Within MACE-MPA-0 (machine-learned potential), WSiC2 (P6_3mc) (-1% isotropic strain within the (0001) plane) is found to have a total energy per atom referenced to zero strain of 2.431 meV per atom and a ⟨σ∥⟩ (tension positive) of -3.509 GPa.

HfTe2 (P-3m1) was studied in DFT (LDA) (remark: without LO-TO splitting), where its highest-frequency Γ mode without LO–TO splitting equals 187 cm^-1.

rock-salt HfN (Fm-3m) was studied in RPBE, where its average DOS within approximately ±0.2 eV of the Fermi level equals 0.317 states/eV per atom and its Fermi-surface average of vF equals 10.51 10⁵ m/s.

wurtzite GaAs (P6_3mc) was studied in DFT (LDA), where its volume per atom equals 22 A^3/atom. Experiment gives GaAs (F-43m) a volume of 22.59 Å³/atom (diffraction).

ordered K0.5Li0.5TaO3 (R32) (at 2 gigapascals) was studied in HSE06@PBE, where its theoretical Eg^dir equals 4.451 eV.

TiHf2N3 (C2/m) was studied in revTPSS, where its average DOS within approximately ±0.4 eV of the Fermi level equals 0.339 states/eV per atom.

TaHf2VO8 (P2/m) was studied in DFT-PBE (remark: doubtful), where its b-axis lattice constant equals 3.163 Å.

Within DFT-PBEsol, NaIO2Br2 (Cmcm) is found to have a heat of formation of -0.7 eV atom⁻¹.

Within DFT-PBEsol, ordered MnZr0.5Ti0.5O3 (R3) (uniaxially strained by +1.5% along [1-100]) is found to have a volume per atom of 11 A^3/atom.

Within PBE+D3(BJ), an isolated sheet of Ga6Te3Se2S (+6% uniaxial strain along the shortest lattice vector) (remark: doubtful) is found to have an ionization potential (IP) of 5.5 eV.

YPO4 (I4_1/amd) (at the lattice parameters of YAsO4) was studied in HSE06@PBE, where its theoretical Eg^dir equals 6.992 eV. Experiment gives unstrained YPO4 (I41/amd) an optical gap of 8.55 eV (powder, 7 K, exciton peak in VUV luminescence excitation spectrum).

ordered Hf0.5Zr0.5O2 (P4/nbm) (at the lattice parameters of HfTiO4) was studied in DFT-r2SCAN (remark: doubtful), where its hole conductivity effective mass (directional harmonic mean) equals 1.235 m₀.